Calculated properties

HSE06 gives Sn4SSe7 (C2) a calculated band gap of 2.26 eV.

LDA predicts that a free-standing 2D crystal of ordered W0.5Mo0.5O3 (Pmn2_1, no. 31) (2 layers) has a calculated band gap of 1.02 eV.

PBE0@PBE gives the (101) surface of CaCdF4 (P4/mmm) (12.7 Å film) a calculated band gap of 7.03 eV.

optB88-vdW predicts that ordered Sn0.5Ge0.5Se2 (P2/m, no. 10) has a calculated band gap of 0.00 eV.

SCAN gives a free-standing 2D crystal of WS3 (P4/ncc, no. 130) (3 layers) a calculated band gap of 1.19 eV.

PBEsol predicts that MnCoSb4(110) surface (P2/m, no. 10) (5.7 Å film) has a calculated band gap of 0.00 eV.

r2SCAN+rVV10 predicts that a free-standing 2D crystal of AlB5N6 (Cm, no. 8) (2 layers) has a calculated band gap of 3.29 eV.

PBEsol predicts that a (110) film of LaSe (about 8 Å thick, with Pb for the outermost La) has a calculated band gap of 0.00 eV.

PBEsol gives cubic Cs2AgInCl6 a calculated band gap of 0.79 eV.

HSE06@PBE gives ordered Mg0.5Zn0.5S(11-20) surface (R3m, no. 160) (5.8 Å film) a calculated band gap of 3.92 eV.

Measurements on BiSbSe2Te (tetradymite solid solution, R-3m) find a band gap of 0.3 eV (77 K, scanning tunneling spectroscopy). HSE06 predicts that BiSbSe2Te (R-3m, no. 166) has a calculated band gap of 0.65 eV.

HSE06@PBE predicts that GaBN2 (P3m1, no. 156) has a calculated band gap of 4.81 eV.

r²SCAN predicts that tetragonal perovskite SrZrO3 has a calculated band gap of 4.20 eV.

Experiment gives bulk GaAs (zincblende, F-43m) a band gap of 1.5 eV. GLLB-SC predicts that zinc blende GaAs(110) surface (F-43m, no. 216) (14.2 Å film) has a calculated band gap of 1.36 eV.

In the lab, bulk ZnS0.5Te0.5 (alloy) shows a band gap of 2.36 eV. HSE06 gives ordered ZnS0.5Te0.5(11-20) surface (P3m1, no. 156) (4.0 Å film) a calculated band gap of 3.91 eV.

PBEsol gives Cr3MoFeCoB4 (Pm, no. 6) a calculated band gap of 0.00 eV.

In experiments on BN (P-6m2), the optical gap is 5.83 eV (film, 1 layer, UV-vis absorption). revPBE predicts that a free-standing 2D crystal of BN (P-6m2, no. 187) (1 layer) has a calculated band gap of 4.63 eV.

HSE03 gives a free-standing 2D crystal of β-HfNI (1 layer) a calculated band gap of 1.59 eV.

Experiment gives bulk MgCl2 (R-3m) a band gap of 9.2 eV. HSE06 gives a free-standing 2D crystal of MgCl2 (Pmma, no. 51) (2 layers) a calculated band gap of 5.93 eV.

Experiment gives bulk HgTe (zincblende, F-43m) a band gap of 0.0 eV (298 K, zero-gap, direct). LAK gives the (110) surface of HgTe (F-43m) (14.1 Å film) a calculated band gap of 0.41 eV.

In the lab, bulk HgI2 (tetragonal, P42/nmc) shows a band gap of 2.2 eV. r2SCAN+D3(BJ) predicts that a free-standing 2D crystal of α-HgI2 (2 layers) has a calculated band gap of 1.84 eV.

Measurements on C (Fd-3m) find a band gap of 5.4 eV (diamond, 298 K). PBE0 predicts that C (Fd-3m, no. 227) has a calculated band gap of 6.30 eV.

r²SCAN gives a (0001)-cut slab of Pt2Ga3 (about 10 Å thick, with Al for the outermost Ga) a calculated band gap of 0.00 eV.

HSE06 predicts that ordered AlP0.2As0.8(100) surface (I-4m2, no. 119) (4.0 Å film) has a calculated band gap of 2.68 eV.